[rev-vdW-DF2] monoclinic Sc5SbTe5 (space group C2/m): D_calc = 5.54 g/cc, formation energy ΔEcp relative to the most competing phases = 24 meV/atom, electronic DOS g(EF) = 0.43 per eV per atom
[DFT (r2SCAN)] Co3Sn2 (space group Pnma): maximum magnetic moment on an individual atom = 1.63 Bohr magnetons, μ_0M_s = 0.64 T, magnitude of the spin polarization at the Fermi level = 52 %, E(lowest non-FM order) − E(FM) = 4 meV per magnetic atom
[hybrid DFT (HSE06)] orthorhombic FeLiGeO4 (space group Imma): maximum magnetic moment on an individual atom = 4.05 Bohr magnetons, μ_0M_s = 0.82 T
[DFT (r2SCAN)] rock-salt BP: formation energy = 0.72 eV atom⁻¹; vs experiment: BP (F-43m): formation enthalpy = -115.5 kJ/mol (298 K, fluorine combustion calorimetry)
[hybrid DFT (HSE06)] orthorhombic MgCu2SiS4 (space group Pmn21): formation energy = -0.86 eV atom⁻¹
[hybrid DFT (HSE06)] hexagonal Pt3Mg2O8 (space group P63mc): calculated Eg (direct) = 2.93 eV
[DFT (r2SCAN)] CaFe6Ga6 (space group Immm) (remark: the magnetic order is undecided): maximum magnetic moment on an individual atom = 2.51 Bohr magnetons, μ_0M_s = 0.00 T, magnitude of the spin polarization at the Fermi level = 0.00 %, E(lowest non-FM order) − E(FM) = 0.0 meV per magnetic atom
[DFT (r2SCAN)] Cu2CoGeSe4 (space group I-4): net magnetic moment μ = 0.00 μB/atom
[DFT (r2SCAN)] monoclinic VAl2O5 (space group C2/c), (1 0 -1) facet: valence band maximum below the vacuum level = 5.63 eV
[hybrid DFT (HSE06)] SrMnSnS4 (space group Fdd2): calculated Eg (direct) = 3.05 eV
[DFT (r2SCAN)] full-Heusler TiCo2Si, (1 1 1) facet: E_surf = 2.75 J/m^2
[a learned potential, at 300 K with vibrations, on a structure that the potential relaxed and DFT didn't] rhombohedral AlScCO (space group R-3m): V(300 K) from an ML potential including phonons = 11.62 A^3/atom; vs experiment: volume = 11.55 Å³/atom (293 K, diffraction)